DFT results

tetragonal VIr4Pd3 (I4/mmm) | r²SCAN | B0 279 GPa
hexagonal MgNi2Al (P63/mmc) | GGA-PBEsol | atomic volume 13.7 Å^3/atom
monoclinic BiSb3S2Se2Te2 (Pm) | PET-MAD-S 1.6+D3(BJ) (machine-learned potential) | atomic volume 29.1 Å^3/atom
orthorhombic Ba2GaSb2 (Cmc21) | PET-MAD-S 1.6 (machine-learned potential) | B0 31 GPa
tetragonal Y4ZrN5 (I4/m) | HSE | calculated band-gap energy 0.00 eV
A15 Zr3Sn | r²SCAN | atomic volume 22.4 Å^3/atom; vs measured: volume = 22.31 Å³/atom (diffraction)
ZnSeO4 (I41/a) | TM | calculated Eg^dir 2.660 eV
cubic Co2FeAl (Fm-3m), +1.6% (110) biaxial strain | HSE | calculated band-gap energy 0.00 eV
hexagonal Cs2AgCuTe2 (P-6m2) | AM05 | wavenumber of the lowest-lying optical phonon at the Brillouin zone centre (negative if imaginary) 36.92 cm⁻¹
Nb2ReS4Se2 (P3m1) | rVV10 | calculated density 5.843 g/cc | average nearest-neighbor distance 2.519 angstrom | lattice constant a 3.390 angstrom | lattice parameter c 18.80 angstrom | Nb-site bond length averaged over the 6 nearest neighbours 2.507 angstrom
orthorhombic K7CuO4 (Imm2) | DFT-LDA | N(E) within ~0.4 eV of EF 0.404 states/eV per atom
trigonal Ni8AuInSn2 (P3m1) | r²SCAN | atomic volume 13.4 Å^3/atom
trigonal potassium hexafluoroiridate(IV) (P-3m1) | r²SCAN | lattice constant a 5.775 angstrom | lattice parameter c 4.535 angstrom | calculated density 4.873 g/cc | average nearest-neighbor distance 2.136 angstrom; vs measured: a = 5.8, c = 4.63 Å (hexagonal, X-ray powder diffraction)
trigonal MoPtSe2Te2 (P-3m1) | vdW-DF-cx (remark: doubtful: it includes the strain energy of another functional's geometry) | formation energy per atom -0.16 eV/atom
tetragonal MnRu2Co (I4/mmm) | SevenNet-l3i5 (machine-learned potential) (remark: not the ground state) | Hill shear modulus 90.04 GPa | Hill-averaged Young's modulus 238.6 GPa | elastic constant C11 292.9 GPa | elastic constant C12 161.1 GPa | elastic constant C13 209.1 GPa | elastic constant C33 320.5 GPa
monoclinic ordered Sn0.125Ge0.125Si0.75 (C2), atomic ordering with I-4 symmetry | PET-OMat-S (machine-learned potential) | atomic volume 22.4 Å^3/atom
Mg2Zn3O5 (Imm2) | r²SCAN (remark: doubtful) | directionally averaged hole effective mass (harmonic mean) 0.917 mₑ
U3Sb4 (I-43d), +1.6% biaxial strain in the (111) plane | PET-OMat-S+D3(BJ) (machine-learned potential) | atomic volume 26.1 Å^3/atom; vs measured: unstrained U3Sb4 (I-43d): volume = 27.02 Å³/atom (diffraction)
tetragonal Rh5TlAl4 (P4/mmm) | BEEF-vdW | N(E) within ~0.2 eV of EF 0.270 states/eV per atom
cubic Y3ScIn4 (Im-3m) | PET-OMAD-S (machine-learned potential) | formation energy per atom -0.53 eV/atom
monoclinic NaMg2AlSeS3 (Cm), +2% (010) biaxial strain | CAM-B3LYP | calculated band-gap energy 6.81 eV
tetragonal FrCsPtH2 (I4mm) | DD-r2SCANH | calculated band-gap energy 2.70 eV
BaPd2As2 (C2/m), at 3 GPa | HSE (remark: doubtful: it includes the strain energy of another functional's geometry) | relative enthalpy ΔH vs. the I4/mmm polymorph -34.26 meV atom⁻¹
rhombohedral GaB4As3P2 (R3m) | mTASK | N(E) within ~0.2 eV of EF 0.066 states/eV per atom
triclinic MgBeSnPbAs4 (P1) | MACE-MPA-0 (machine-learned potential) | formation energy per atom -0.15 eV/atom
orthorhombic dinitrogen oxide (Pnma), under an applied pressure of 6 GPa | HSE06+D3 | calculated band-gap energy 7.25 eV
trigonal In6AsN5 (P31m) | GGA-PBEsol | formation energy per atom 0.04 eV/atom
rhombohedral Fe7Co (R-3m) | BEEF-vdW | atomic volume 11.7 Å^3/atom
rhombohedral Li3VS3Te (R3m) | SevenNet-l3i5 (machine-learned potential) | atomic volume 26.8 Å^3/atom
cubic Sc3CrN (Pm-3m) | MN15-L (remark: not the ground state) | calculated band-gap energy 0.00 eV
orthorhombic PbCd4Se5 (Imm2) | DFT-LDA (remark: doubtful: it includes the strain energy of another functional's geometry) | formation energy per atom -0.44 eV/atom
inverse perovskite La3InO | BEEF-vdW | atomic volume 26.8 Å^3/atom